First-principles data

beta-Ga2Se3 in Cc (-0.5% biaxial strain in the (100) plane) was studied in PBE, where its longest distance from Se to its first shell of neighbours equals 2.509 Å and its strain normal to the (100) plane equals 0.188 %.
Within r²SCAN, BiAlPAs in P3m1 is found to have a density of states within about 0.4 eV of the Fermi level of 0.288 states/eV per atom.
zinc-blende CdTe in F-43m was studied in PBE, where its formation energy equals -0.5 eV/atom. When CdTe (F-43m) is measured, the formation enthalpy is -92.5 kJ/mol (single crystal, 298 K).
Sr2CrAl3O8 in P21, monoclinic was studied in PBE+U, where its magnetic moment equals 0.2 μB/atom.
Within MACE-MPA-0 (machine-learned potential), V2WTa2C5 in R-3m is found to have an elastic constant C44 of 207.6 GPa, a Poisson's ratio (Hill average) of 0.289, a longitudinal speed of sound in a polycrystal of 7.035 km/s, a transverse speed of sound in a polycrystal of 3.829 km/s and an elastic Debye temperature of 586.8 K.
HfTi2V2N5 in R-3m, rhombohedral (+1.6% [0001] uniaxial strain) was studied in r²SCAN, where its mean transverse strain equals -0.490 %.
Within r²SCAN, a two-dimensional crystal of HfPtSSe3 (in-plane ε_xx = ε_yy = +3%) (remark: doubtful) is found to have an electron affinity of 4.9 eV.
Within PBE+D3(BJ), Ti2VS2Se4 in P3m1 (+1.5% uniaxial strain along [1-100]) is found to have a magnetic moment of 0.1 μB/atom.
Within vdW-DF, Ga4Se3S in P3m1 (+5.4% shear strain between [11-20] and [0001]) is found to have a theoretical band gap of 1.0 eV.
Within PBE, HgZnSTe in P-4m2, tetragonal is found to have a volume of 28 Å³/atom.
Ti3CoPd2Ge3 in Amm2, orthorhombic (-1% [001] uniaxial strain) was studied in PBE, where its longest distance from Ti to its first shell of neighbours equals 3.076 Å and its mean transverse strain equals 0.359 %.
Within r²SCAN, ScInN2 in P4/mmm, tetragonal (shear strain of +1.12% between the [100] and [001] directions) is found to have a theoretical smallest direct gap of 1.290 eV.
Within PET-OMat-S (machine-learned potential), Hf2Ti7 in Amm2, orthorhombic is found to have a volume of 18 Å³/atom.
HfZr3O8 in P-4m2, tetragonal ((001)-plane biaxial strain: +1.6%) was studied in PET-OMAD-S (machine-learned potential), where its energy relative to the unstrained cell equals 9.438 meV/atom and its mean in-plane stress, positive in tension equals 8.387 GPa.
Within LDA, tetragonal BaNi2As2 in I4/mmm, tetragonal is found to have a density of states within about 0.2 eV of the Fermi level of 0.768 states/eV per atom.
Hf3TiB4 in Cmmm, orthorhombic was studied in r²SCAN, where its density of states within about 0.2 eV of the Fermi level equals 0.490 states/eV per atom.
Within LDA, TaWAl6 in C2/m, monoclinic (remark: doubtful: it includes the strain energy of another functional's geometry) is found to have a formation energy of -0.2 eV/atom.
Li4PbSiP4 in Amm2 was studied in SevenNet-l3i5 (machine-learned potential) (remark: doubtful: it relaxed to a cell whose proportions differ from the given one's by over 8%), where its formation energy equals -0.1 eV/atom.
Within non-SCC DFTB (tight binding), α-cristobalite SiO2 in P41212 (-0.75% biaxial strain in the (001) plane) is found to have a volume of 13 Å³/atom. When unstrained SiO2 (P41212) is measured, the volume is 14.27 Å³/atom (diffraction).
Within rigid-ion Morse (force field), BaSrZr2O6 in Imm2, orthorhombic (+2.4% [001] uniaxial strain) is found to have a volume of 15 Å³/atom.
Within AM05, Hf2Hg in I4/mmm is found to have a volume of 21 Å³/atom.
Hf4Co7Ge6 in Im-3m, cubic ((001)-plane biaxial strain: -3%) was studied in PBE, where its volume equals 14 Å³/atom.
Within PBEsol, Cu2InScO4 in P-3m1, trigonal is found to have a bulk modulus of 141 GPa.
Nb3CN2 in Immm, orthorhombic was studied in PBEsol, where its density of states within about 0.4 eV of the Fermi level equals 0.434 states/eV per atom.